formula  symmetry  method  remark  formation energy [eV per atom]  measured
Cs4WTeO6  P3  DFT-LDA  -  -1.88  -
Br2ClTl3  P-6m2  rSCAN  doubtful: it includes the strain energy of another functional's geometry  -1.06  -
InB3N4  P-6m2  MACE-MPA-0 (machine-learned potential)  doubtful: it includes the strain energy of another functional's geometry  0.95  -
AlFePdRh  Pmmm  DFT-LDA  not the ground state; doubtful: it includes the strain energy of another functional's geometry  -0.44  -
MnO5W  P4/n  PBE+U  -  -1.74  -
AuGa2InSb4  Pmm2  PET-OMat-S (machine-learned potential)  -  -0.05  -
NbW  P3m1  GGA-PBE  doubtful: it includes the strain energy of another functional's geometry  0.38  -
INSr2  R-3m  GGA-PBE  -  -1.15  -
As2BSc  Cm  DFT-LDA  doubtful: it includes the strain energy of another functional's geometry  -0.44  -
C3Ge2NbSi4  P3m1  MACE-MPA-0 (machine-learned potential)  -  0.03  -
ordered Cd0.5Hg0.5S  R-3m  MACE-MPA-0 (machine-learned potential)  -  -0.23  -
AgCl2Na  R3m  revPBE  doubtful: it includes the strain energy of another functional's geometry  -1.08  -
GaP  R-3m  PET-OMat-S (machine-learned potential)  -  -0.29  GaP (F-43m): formation enthalpy = -103 kJ/mol, or -0.535 eV per atom (from red phosphorus, at 298 K, by solution calorimetry in liquid tin)
GeO2Zn  P3m1  GGA-PBE  -  -1.03  -
AgAuBiK4Sb  Cm  GGA-PBEsol  -  -0.39  -
Hg6S2SeTe3  Cm  DFT-LDA  -  -0.16  -
MoO6Re  Amm2  rev-vdW-DF2  -  -1.82  -
CoNi3Si4  Pm  r²SCAN  doubtful: it includes the strain energy of another functional's geometry  -0.47  -
AsClHg2  P3m1  LAK  -  -0.14  -
CdMnTe2  R3m  SevenNet-l3i5 (machine-learned potential)  not the ground state  -0.29  -
Mg2Sr  Cmcm  r²SCAN  doubtful: it includes the strain energy of another functional's geometry  -0.02  Mg2Sr (MgZn2 type (C14), P63/mmc): formation enthalpy = -21.3 kJ/mol, or -0.0737 eV/atom (298 K)
ordered Zr0.5Hf0.5C  P4/mmm  GGA-PBE  -  -0.97  -
O4SiTi  P-3m1  GGA-PBEsol  -  -2.87  -
CuInSe  Cmme  SevenNet-l3i5 (machine-learned potential)  -  0.01  -